Benchmark for CsCl-type RuAl

Lattice constant a
- expt.: 2.992 Å (diffraction)
- expt.: 2.992 Å (quoted from Fleischer et al.)
- calculated, HSEsol: 2.955 Å
- calculated, RPBE: 3.021 Å
- calculated, AM05: 2.974 Å
- calculated, GGA-PBE: 3.003 Å
- calculated, OFR2: 2.977 Å
- calculated, optB88-vdW: 3.002 Å
- calculated, PBE0: 2.972 Å
- calculated, r2SCANh: 2.972 Å
- calculated, GGA-PBEsol: 2.976 Å
- calculated, r²SCAN: 2.982 Å
- calculated, vdW-DF2: 3.057 Å
- calculated, HSE: 2.97 Å
- calculated, LDA: 2.956 Å
- calculated, r2SCAN+D4: 2.975 Å

Volume
- expt.: 13.39 Å³/atom (diffraction)
- calculated, B3LYP: 13.52 Å³/atom
- calculated, PBE0: 13.13 Å³/atom
- calculated, r2SCAN+D4: 13.16 Å³/atom
- calculated, LDA: 12.91 Å³/atom
- calculated, CHGNet 0.3.0 (machine-learned potential): 13.48 Å³/atom
- calculated, GGA-PBEsol: 13.18 Å³/atom
- calculated, GGA-PBE: 13.55 Å³/atom
- calculated, HSEsol: 12.89 Å³/atom
- calculated, RPBE: 13.79 Å³/atom
- calculated, HISS+SOC: 13.01 Å³/atom
- calculated, PBE+D3: 13.14 Å³/atom
- calculated, r²SCAN: 13.26 Å³/atom
- calculated, SevenNet-0 (machine-learned potential): 13.6 Å³/atom
- calculated, HSE: 13.12 Å³/atom

Lattice thermal conductivity at 300 K
- expt.: 89 W/(m K) (thermal conductivity, B2, 298 K, static method in vacuum)
- calculated, r²SCAN: 44 W/(m K)

Poisson's ratio
- expt.: 0.28 (polycrystal, experimental column of Table 8)
- calculated, GGA-PBEsol: 0.277
- calculated, revPBE: 0.273
- calculated, LDA: 0.281
- calculated, PET-OMAD-S (machine-learned potential): 0.292
- calculated, GGA-PBE: 0.276
- calculated, r2SCAN+D4: 0.277
- calculated, r²SCAN: 0.275
- calculated, rVV10: 0.279
- calculated, revTPSS: 0.276
- calculated, HSE: 0.282
- calculated, HSE06+D3: 0.274
- calculated, B3LYP: 0.305
- calculated, revPBE+D3: 0.269
- calculated, AM05: 0.274

Band gap
- expt.: 0 eV (metallic, no gap)
- calculated, LDA: 0.00 eV
- calculated, r²SCAN: 0.00 eV
- calculated, rVV10: 0.00 eV
- calculated, vdW-DF-cx: 0.00 eV
- calculated, GGA-PBE: 0.00 eV
- calculated, r2SCAN+SOC: 0.00 eV
- calculated, HSE12s: 0.00 eV
- calculated, AM05: 0.00 eV
- calculated, GGA-PBEsol: 0.00 eV
- calculated, OFR2: 0.00 eV
- calculated, HSE: 0.00 eV
- calculated, r2SCAN-L: 0.00 eV
- calculated, revPBE: 0.00 eV
- calculated, GW (G₀W₀@PBEsol): 0.00 eV

Bulk modulus
- expt.: 208 GPa
- calculated, r²SCAN: 223 GPa
- calculated, GGA-PBEsol: 220.6 GPa
- calculated, LDA: 232.2 GPa
- calculated, vdW-DF2: 176 GPa
- calculated, HSE06+D3: 248 GPa
- calculated, HSE: 226 GPa
- calculated, revPBE: 196.5 GPa
- calculated, GGA-PBE: 204 GPa
- calculated, r2SCAN+D3: 230 GPa
- calculated, optB86b-vdW: 213 GPa
- calculated, vdW-DF3-opt2: 213 GPa
- calculated, HSEsol: 237 GPa
- calculated, SevenNet-l3i5 (machine-learned potential): 208.2 GPa
- calculated, PW91: 204.6 GPa